Simulation summary

When ordered Ge$_{0.75}$Si$_{0.25}$O$_{2}$ in C2/m is calculated with MACE-MPA-0+D3(BJ) (machine-learned potential), the formation energy per atom is -2.13 eV atom⁻¹.

When wurtzite Si$_{0.5}$Ge$_{0.5}$ is calculated with PET-MAD-S 1.6 (machine-learned potential), the formation energy per atom is 0.03 eV atom⁻¹.

When a sheet of Pt3Se2S4 is calculated with GGA-PBE, the formation energy per atom is -0.38 eV atom⁻¹.

When Ir$_{3}$Pt in Pmmn is calculated with MACE-MPA-0 (machine-learned potential), the formation energy per atom is 0.04 eV atom⁻¹.

When wurtzite BeO is calculated with SCAN (remark: doubtful: it includes the strain energy of another functional's geometry), the formation energy per atom is -3.08 eV atom⁻¹. Experimentally, BeO (P63mc) has a formation enthalpy of -609.4 kJ/mol (298 K, Kubaschewski thermochemical tables).

When a two-dimensional crystal of YCI in C2/m (1 layer) is calculated with r²SCAN (remark: doubtful: it includes the strain energy of another functional's geometry), the formation energy per atom is -1.17 eV atom⁻¹.

We ran GGA-PBE on delafossite PdCoO2 in R-3m and found that its formation energy per atom is -0.86 eV atom⁻¹.

We ran PBE+D3(BJ) on BaSnF4 in P4/nmm and found that its formation energy per atom is -3.14 eV atom⁻¹.

We ran PET-OMat-S (machine-learned potential) on Ga3Al2P3As2 in Cm and found that its formation energy per atom is -0.45 eV atom⁻¹.

When KSrVO$_{4}$ in Pnma is calculated with GGA-PBE, the formation energy per atom is -2.67 eV atom⁻¹.

When Na$_{3}$Au in Fm$\bar{3}$m is calculated with PET-OMat-S (machine-learned potential), the formation energy per atom is -0.19 eV atom⁻¹.

We ran r²SCAN on K2AgGaF6 in Fm-3m (remark: doubtful: it includes the strain energy of another functional's geometry) and found that its formation energy per atom is -2.65 eV atom⁻¹.

When HfVN2 in P-6m2 is calculated with r²SCAN, the formation energy per atom is -1.37 eV atom⁻¹.

When chalcopyrite ZnSnSb$_{2}$ is calculated with PBE+D3 (remark: doubtful: it includes the strain energy of another functional's geometry), the formation energy per atom is 0.05 eV atom⁻¹.

We ran PET-OMAD-S (machine-learned potential) on a two-dimensional crystal of ordered HfPtSe$_{0.5}$S$_{1.5}$Te$_{2}$ and found that its formation energy per atom is -0.71 eV atom⁻¹.

When CdHgSe2 in P3m1 is calculated with DFT-LDA (remark: doubtful: it includes the strain energy of another functional's geometry), the formation energy per atom is -0.32 eV atom⁻¹.

When a two-dimensional crystal of WSeS in C2/m (1 layer) is calculated with DFT-LDA (remark: doubtful: it includes the strain energy of another functional's geometry), the formation energy per atom is -0.77 eV atom⁻¹.

When PdSeS in P2$_{1}$2$_{1}$2$_{1}$ is calculated with GGA-PBEsol, the formation energy per atom is -0.29 eV atom⁻¹.

When Nb$_{2}$VSn in Ama2 is calculated with GGA-PBE, the formation energy per atom is -0.11 eV atom⁻¹.

When a two-dimensional crystal of SnGePCl in Pmn2$_{1}$ (1 layer) is calculated with rev-vdW-DF2, the formation energy per atom is -0.30 eV atom⁻¹.

When ordered In$_{0.5}$Ga$_{0.5}$P in P3m1 is calculated with GGA-PBE, the formation energy per atom is -0.28 eV atom⁻¹.

When PbGeO$_{3}$ in Cm is calculated with r²SCAN (remark: doubtful: it includes the strain energy of another functional's geometry), the formation energy per atom is -1.41 eV atom⁻¹.

When CaSiO$_{3}$ in R$\bar{3}$c is calculated with MACE-MPA-0 (machine-learned potential), the formation energy per atom is -2.88 eV atom⁻¹. When CaSiO3 (phase not stated) is measured, the formation enthalpy is -3.3896 eV/atom (298 K).

We ran GGA-PBE on Sr$_{2}$ZrO$_{4}$ in Pbam and found that its formation energy per atom is -3.13 eV atom⁻¹.

When Ta$_{2}$NbGe$_{6}$ in C222 is calculated with GGA-PBE, the formation energy per atom is -0.28 eV atom⁻¹.

We ran DFT-LDA on CsCl-type NiAl and found that its formation energy per atom is -0.70 eV atom⁻¹. As measured, it has a formation enthalpy of -120 kJ/mol (B2).

When rock salt YAs is calculated with GGA-PBE, the formation energy per atom is -1.57 eV atom⁻¹. When YAs (Fm-3m) is measured, the formation enthalpy is -324 kJ/mol (298 K, thermochemical tables).

We ran PET-OMAD-S (machine-learned potential) on SnPtSe$_{4}$ in C2/m (remark: doubtful: it includes the strain energy of another functional's geometry) and found that its formation energy per atom is -0.38 eV atom⁻¹.

When ordered La$_{2}$Hf$_{0.5}$Zr$_{1.5}$O$_{7}$ in R$\bar{3}$m is calculated with GGA-PBEsol (remark: doubtful: it includes the strain energy of another functional's geometry), the formation energy per atom is -3.63 eV atom⁻¹.

When ZrSi3O8 in Cmmm is calculated with GGA-PBEsol, the formation energy per atom is -2.81 eV atom⁻¹.

When BaH2GeO4 in I-42d is calculated with LAK (remark: doubtful: it includes the strain energy of another functional's geometry), the formation energy per atom is -1.99 eV atom⁻¹.

We ran r²SCAN on NaTaN$_{2}$ in R$\bar{3}$m and found that its formation energy per atom is -1.15 eV atom⁻¹.